DFT results

Within r2SCAN+rVV10, PbSc2Se4 (Pnma) is found to have a crystal density of 5.97 g/cm3, an energy relative to competing phases of 5 meV/atom and a cohesive energy E_c of 4.79 eV atom⁻¹. As measured, PbSc2Se4 (orthorhombic) has a density of 5.9808 g/cm³ (calculated from X-ray cell). AuSrRbTe (P4/mmm) was studied in DFT-r2SCAN, where its average volume per atom equals 39.3 Å^3/atom. Mg17Ni18RhO36 (P-1) was studied in r2SCAN+U, where its crystal density equals 5.36 g/cm3 and its energy relative to competing phases equals 25 meV/atom. Within DFT-r2SCAN, Cu5NaS3 (Cmcm) is found to have an average volume per atom of 16.7 Å^3/atom. Within DFT-r2SCAN, antifluorite Mg2Ge (Fm-3m) is found to have a crystal density of 3.12 g/cm3 and a cohesive energy E_c of 2.79 eV atom⁻¹. In the lab, Mg2Ge (Fm-3m) shows a density of 3.08 g/cm³ (antifluorite). Cu5RhCa6As6 (P-62m) was studied in DFT-HSE06, where its net magnetic moment μ equals 0.00 μ_B/atom. The (0001) surface of TaAsS2 (P-3m1) was studied in DFT-r2SCAN, where its work function equals 5.98 eV. Pa2BaP4 (I-42d) was studied in DFT-PBEsol, where its crystal density equals 7.81 g/cm3, its energy relative to competing phases equals 134 meV/atom and its electronic density of states at the Fermi level N(E_F) equals 0.15 per eV per atom. Within DFT-r2SCAN, ZrHf2CN2 (Immm) is found to have an average volume per atom of 12.1 Å^3/atom. Within r2SCAN+rVV10, Be3SiPS2Cl3 (Pna21) is found to have an average volume per atom of 18.2 Å^3/atom. Within DFT-HSE06, Al4As2Se3 (Imm2) is found to have a calculated bandgap energy of 2.15 eV. HfZr3C4 (Pm-3m) was studied in DFT-r2SCAN, where its crystal density equals 8.03 g/cm3, its energy relative to competing phases equals 4 meV/atom, its cohesive energy E_c equals 7.76 eV atom⁻¹ and its electronic density of states at the Fermi level N(E_F) equals 0.12 per eV per atom. Within the study of doping limits (r2SCAN+rVV10, against HSE06's band edges), TiCs2As2 (Ibam) is found to have an upper limit of the Fermi level under n-type doping, measured down from the CBM of -0.60 eV. Zn6Hf7N14 (P3) was studied in DFT-r2SCAN, where its shear elastic modulus equals 75 GPa and its modulus of elasticity equals 197 GPa. ordered In0.5Ga0.5AlTe3 (P1) was studied in DFT-r2SCAN, where its high-frequency dielectric constant ε_∞ (r2SCAN) equals 7.82. Within DFT-HSE06, Va(Se)[0] in HgAg2GeSeS3 (Cm) (Se-rich limit) is found to have an E_form of 1.66 eV. SnFeNb (P-62m) was studied in DFT-r2SCAN, where its crystal density equals 8.85 g/cm3, its energy relative to competing phases equals 165 meV/atom, its cohesive energy E_c equals 4.73 eV atom⁻¹ and its electronic density of states at the Fermi level N(E_F) equals 0.49 per eV per atom. Within DFT-r2SCAN, Nb4La12O27Se (P1) is found to have a bulk modulus K of 105 GPa. Within DFT-r2SCAN, hexagonal RbZnF3 (P63/mmc) is found to have a crystal density of 4.79 g/cm3, an energy relative to competing phases of -16 meV/atom and a cohesive energy E_c of 3.78 eV atom⁻¹. Within r2SCAN+rVV10, AgK (Pm-3m) is found to have a net magnetic moment μ of 0.00 μ_B/atom. Within r2SCANh, ZrCu12Sr5Si6Se24 (C2) is found to have a crystal density of 5.02 g/cm3 and an energy relative to competing phases of 100 meV/atom. zincblende manganese selenide (F-43m) was studied in r2SCAN+rVV10, where its average volume per atom equals 24.5 Å^3/atom. Measurements on MnSe (F-43m) find a volume of 24.64 Å³/atom (diffraction). Within r2SCAN+rVV10, CuBa2S3 (Immm) is found to have a bulk modulus K of 52 GPa. Within r2SCAN+rVV10, Zr2Al3C3Bi2 (P63/mmc) is found to have a net magnetic moment μ of 0.00 μ_B/atom. gallium arsenide was studied in DFT-r2SCAN, where its shear elastic modulus equals 48 GPa and its modulus of elasticity equals 117 GPa. Measurements on it find a shear modulus of 46.6 GPa and a Young's modulus of 119 GPa (single crystal). KTe4 (P21/c) was studied in r2SCAN+rVV10, where its formation energy per atom equals -0.37 eV atom⁻¹. Within DFT-r2SCAN, Hf3YCa2Sb6 (C2/m) is found to have a bulk modulus K of 68 GPa. Within r2SCAN+U, nickel orthoborate (Pnnm) is found to have a crystal density of 4.86 g/cm3 and an energy relative to competing phases of -11 meV/atom. Zn2ThBaSi2 (P-3m1) was studied in DFT-r2SCAN, where its crystal density equals 6.49 g/cm3, its energy relative to competing phases equals 13 meV/atom, its cohesive energy E_c equals 3.94 eV atom⁻¹ and its electronic density of states at the Fermi level N(E_F) equals 0.56 per eV per atom. Within r2SCAN+rVV10, KScSnS3 (P21/m) is found to have a formation energy per atom of -1.54 eV atom⁻¹. IrY3Te2 (C2/m) was studied in DFT-r2SCAN, where its average volume per atom equals 28.0 Å^3/atom. Within DFT-r2SCAN, Pt6Pd2NaSi6 (Cmm2) is found to have a net magnetic moment μ of 0.00 μ_B/atom.